{"formula": "In4P2AsSb", "sg": "Amm2", "case": "Se substituting for As (site 2 of 2), 1 in 4", "xc": "hybrid DFT (HSE06)", "calculated largest eigenvalue gap in the neighborhood of the Fermi level [eV]": 0.220, "calculated energy gap between occupied and unoccupied states [eV]": 0.000}
{"formula": "monoclinic Rb2PtTe2", "sg": "#12", "case": "Bi_Pt, 1 of 7 replaced", "xc": "DD-PBE0", "remark": "doubtful", "calculated largest eigenvalue gap in the neighborhood of the Fermi level [eV]": 0.947}
{"formula": "tetragonal Na2CdSnTe4", "sg": "#82", "case": "Bi_Sn, 1 of 4 replaced", "xc": "DFT-PBEsol", "remark": "doubtful: the moment doesn't fit the electron count, so bands are partly filled on this k-mesh", "calculated largest eigenvalue gap in the neighborhood of the Fermi level [eV]": 0.733, "calculated energy gap between occupied and unoccupied states [eV]": 0.000}
{"formula": "monoclinic MgZnSiO4", "sg": "#12", "xc": "hybrid DFT (HSE06)", "calculated largest eigenvalue gap in the neighborhood of the Fermi level [eV]": 5.213, "calculated energy gap between occupied and unoccupied states [eV]": 5.213}
{"formula": "zinc-blende LiBr", "xc": "hybrid DFT (HSE06)", "calculated largest eigenvalue gap in the neighborhood of the Fermi level [eV]": 6.102, "calculated energy gap between occupied and unoccupied states [eV]": 6.102, "observed": "LiBr (rock salt, Fm-3m): band gap = 7.6 eV (mostly low-temperature values)"}
{"formula": "rhombohedral BaTiO3", "case": "Ru_Ti, 1 of 9 replaced", "xc": "r²SCAN+D3(BJ)-ATM", "calculated largest eigenvalue gap in the neighborhood of the Fermi level [eV]": 0.858, "calculated energy gap between occupied and unoccupied states [eV]": 0.000, "observed": "undoped BaTiO3 (P4mm): band gap = 3.2 eV"}
{"formula": "orthorhombic Zn2PN3", "sg": "#36", "xc": "DFT (LDA)", "calculated largest eigenvalue gap in the neighborhood of the Fermi level [eV]": 3.063, "calculated energy gap between occupied and unoccupied states [eV]": 3.063, "observed": "band gap = 3.8 eV (powder, 295 K, diffuse reflectance)"}
{"formula": "monoclinic ordered Ga0.6Al0.4P", "sg": "#5", "xc": "optB86b-vdW", "calculated largest eigenvalue gap in the neighborhood of the Fermi level [eV]": 1.613, "calculated energy gap between occupied and unoccupied states [eV]": 1.613}
{"formula": "monoclinic NaPb2O6I", "sg": "#14", "case": "F_O (site 3 of 3), 1 of 24 replaced", "xc": "hybrid DFT (HSE06)", "calculated largest eigenvalue gap in the neighborhood of the Fermi level [eV]": 1.754, "calculated energy gap between occupied and unoccupied states [eV]": 1.754, "net μ_spin per cell [Bohr magnetons]": 1, "largest atomic spin magnetic moment [Bohr magnetons]": 0.188}
{"formula": "monoclinic ordered In0.75Al0.25P0.5As0.5", "sg": "#5", "case": "In_i^×, cell size N_atoms = 32", "xc": "TASK", "remark": "doubtful", "calculated largest eigenvalue gap in the neighborhood of the Fermi level [eV]": 0.361}
{"formula": "rhombohedral Be2Zn3S3Se2", "sg": "#160", "xc": "DFT-PBEsol", "calculated largest eigenvalue gap in the neighborhood of the Fermi level [eV]": 1.974, "calculated energy gap between occupied and unoccupied states [eV]": 1.974}
{"formula": "tetragonal BaO2", "sg": "#139", "case": "Zr_Ba, 1 of 16 replaced", "xc": "WC", "remark": "doubtful: the cells may differ in a second way, such as a distortion that only some of them made, so their differences needn't come from the stated change", "calculated largest eigenvalue gap in the neighborhood of the Fermi level [eV]": 2.506, "calculated energy gap between occupied and unoccupied states [eV]": 2.506}
{"formula": "triclinic FePO4", "sg": "#2", "xc": "r²SCAN+rVV10", "calculated largest eigenvalue gap in the neighborhood of the Fermi level [eV]": 2.151, "calculated energy gap between occupied and unoccupied states [eV]": 2.151}
{"formula": "monoclinic Mg2Cd2Zn4AsTe7", "sg": "#8", "case": "distant pair", "xc": "hybrid DFT (HSE06)", "calculated largest eigenvalue gap in the neighborhood of the Fermi level [eV]": 1.888, "calculated energy gap between occupied and unoccupied states [eV]": 0.000}
{"formula": "Sr2P2O7", "sg": "C2/m", "xc": "hybrid DFT (HSE06)", "calculated largest eigenvalue gap in the neighborhood of the Fermi level [eV]": 6.728, "calculated energy gap between occupied and unoccupied states [eV]": 6.728}
{"formula": "monoclinic K2NaGaI4", "sg": "#10", "xc": "hybrid DFT (HSE06)", "calculated largest eigenvalue gap in the neighborhood of the Fermi level [eV]": 3.848, "calculated energy gap between occupied and unoccupied states [eV]": 3.848}